crystal, space group, expt., functional, remark, result
CaMgPdGe2, No. 119, -, r2SCAN, -, closest Ge–Ge contact distance 2.43 angstrom; shortest Mg–Ge bond length 2.62 angstrom; shortest Pd–Ge bond length 2.62 angstrom; shortest Ca–Ge bond length 3.19 angstrom
BaAuGa3, No. 63, -, r2SCAN, -, volume 22 A^3/atom
Nb2Fe, No. 140, -, r2SCAN, -, closest Fe–Fe contact distance 2.48 angstrom; shortest Nb–Fe bond length 2.64 angstrom
Y5Sb3S, No. 193, -, r2SCAN+rVV10, "metallic, and in good metals electrons carry most of the heat", K/G 1.59; speed of longitudinal sound waves 4.85 km s⁻¹; shear wave velocity 2.84 km s⁻¹; Debye sound velocity vD 3.15 km s⁻¹; Debye temperature (ΘD) 320 K; minimal lattice thermal conductivity (k_min) 0.68 W m⁻¹ K⁻¹
WNi2Ir, No. 119, -, r2SCAN, -, volume 13 A^3/atom
RbIn2AcBr6, No. 146, -, r2SCAN+rVV10, -, mean Rb Bader volume 29.3 Å3; mean In Bader volume 34.8 Å3; mean Ac Bader volume 26.6 Å3; mean Br Bader volume 42.4 Å3
PuIr3B2, No. 191, -, r2SCAN, -, ρλ along the worst axis 22.0 ×10⁻¹⁶ Ω m²
Ru2HfSi, No. 123, -, r2SCAN, -, DOS(EF) (with SOC) 0.07 per eV per atom; E_coh with spin-orbit coupling 6.50 eV per atom
Ba3SrMg4F16, No. 8, -, r2SCAN, -, elastic stiffness C11 85.4 GPa; elastic stiffness C12 47.2 GPa; elastic stiffness C13 40.6 GPa; elastic stiffness C22 148 GPa; elastic stiffness C23 57.6 GPa; elastic stiffness C33 89.8 GPa
PdVS2, No. 166, -, r2SCAN, -, Pd 4d orbital occupancy per atom 9.2; occupied Pd 4d band center relative to the Fermi level -2.18 eV; V 3d orbital occupancy per atom 3.9; occupied V 3d band center relative to the Fermi level -2.67 eV; S 3p orbital occupancy per atom 4.5; occupied S 3p band center relative to the Fermi level -4.40 eV
LiTaO2, No. 194, -, r2SCAN, -, electron density-of-states effective mass 6.2 m0; electron effective density of states (Nc) at 300 K 3.8e+20 cm^-3; splitting between the lowest and second-lowest conduction bands 0.00 eV; valence-band hole effective mass 0.71 m0; hole DOS effective mass 0.76 m0; VB effective density of states at 300 K 1.7e+19 cm^-3
CsAsH, No. 12, -, r2SCAN+rVV10 shifted to the HSE06 gap, -, "n(589 nm) at 32° from c 2.20; n (E ∥ b, λ = 589 nm) 2.37; index of refraction at 28° to the a-axis for a wavelength of 589 nm 2.58"
Rb7H5Se, No. 63, -, HSE06, -, computed band-gap energy 3.0 eV
Sr3Ir7Ga2, No. 166, -, r2SCAN, -, partial DOS of Sr 4d states at EF per eV and Sr atom 0.15; partial DOS of Ir 5d states at EF per eV and Ir atom 0.53; partial DOS of Ga 4s states at EF per eV and Ga atom 0.027; partial DOS of Ga 4p states at EF per eV and Ga atom 0.15
In5Ga, No. 65, -, r2SCAN, -, mean In Bader volume 25.5 Å3; mean Ga Bader volume 22.6 Å3
Ag6Se2S, P42/mnm, -, r2SCAN, -, electron effective mass in the ab plane 0.30 m0; effective mass of electrons along the crystallographic c axis 0.12 m0
C7H4FeN3O2S2, No. 2, "volume 12.81 Å³/atom (273 K, diffraction)", r2SCAN+rVV10, -, volume 12 A^3/atom
MgInF3, Pm-3m, -, r2SCAN, -, electron density-of-states effective mass 1.0 m0; electron effective density of states (Nc) at 300 K 2.6e+19 cm^-3; splitting between the lowest and second-lowest conduction bands 3.56 eV; valence-band hole effective mass 1.5 m0; hole DOS effective mass 3.5 m0; VB effective density of states at 300 K 1.7e+20 cm^-3
MgCu2-type GdAl2, -, -, r2SCAN, -, imaginary part of the interband dielectric function at 0.5 eV 51; imaginary part of the interband dielectric function at 0.75 eV 51; imaginary part of the interband dielectric function at 1 eV 33; imaginary part of the interband dielectric function at 1.25 eV 29; imaginary part of the interband dielectric function at 1.5 eV 32; imaginary part of the interband dielectric function at 2 eV 23
Rb2LiCdBr5, No. 36, -, r2SCAN+rVV10, -, CBM effective mass 0.45 m0
NaSmSe2, No. 166, -, r2SCAN+rVV10, -, electron density-of-states effective mass 1.2 m0; electron effective density of states (Nc) at 300 K 3.5e+19 cm^-3; splitting between the lowest and second-lowest conduction bands 2.43 eV; valence-band hole effective mass 1.0 m0; hole DOS effective mass 2.1 m0; VB effective density of states at 300 K 7.7e+19 cm^-3
Ba8PdPt2Au, P2/m, -, r2SCAN, -, shortest Ba–Pt bond length 3.15 angstrom; shortest Ba–Pd bond length 3.18 angstrom; shortest Ba–Au bond length 3.27 angstrom
potassium hexafluorohafnate, No. 15, -, r2SCAN, -, formation energy per atom -3.7 eV per atom
Ni15Ti4O24, P-3m1, -, r2SCAN+U, -, K/G 2.40; speed of longitudinal sound waves 7.36 km s⁻¹; shear wave velocity 3.81 km s⁻¹; Debye sound velocity vD 4.27 km s⁻¹; Debye temperature (ΘD) 588 K; minimal lattice thermal conductivity (k_min) 1.8 W m⁻¹ K⁻¹